Computed values

GFN1-xTB (tight binding) gives monoclinic GeSi5N8 (Pm) (under biaxial strain of -2.4% in the (010) plane, other dimensions fixed) an energy relative to the unstrained cell of 19.39 meV/atom and a mean in-plane stress, positive in tension of -11.73 GPa.
PBE+U gives monoclinic TiVCuO4 (C2/m) a lattice constant a of 10.48 Å, a lattice constant b of 6.044 Å, a lattice constant c of 5.989 Å and a β of the conventional cell of 124.6 °.
PBEsol+SOC gives cubic CaB6 (Pm-3m) (lattice fixed to that of LaB6) (remark: doubtful: differences from other cells or methods may come from unequal k-meshes, smearings or other settings; without LO-TO splitting) a highest zone-center phonon of 1275 cm-1. In the lab, CaB6 (Pm-3m) shows a highest zone-centre phonon of 1279 cm⁻¹ (powder, Raman at ambient pressure).
DFT (r2SCAN) predicts that C15 Al2Ca (Fd-3m) has a volume of 21.2 Å³/atom. In the lab, it shows a volume of 21.49 Å³/atom (diffraction).
DFT (LDA) predicts that matlockite-type BaFCl has a volume of 21.7 Å³/atom. In experiments on it, the volume is 23.25 Å³/atom (diffraction).
DFT (PBE) gives CrSi2-type TaGe2 ((0001) biaxial strain, ε = +0.75%) a density of states within about 0.2 eV of the Fermi level of 0.370 states/eV per atom.
PBE+D3(BJ) gives hexagonal ReTaS4 (P-6m2) a formation energy of -0.79 eV/atom.
PET-OMAD-S (machine-learned potential) gives hexagonal TiZrN2 (P-6m2) ((0001) biaxial strain, ε = +0.75%) a lowest optical phonon at the zone centre (negative if imaginary) of 195.3 cm⁻¹.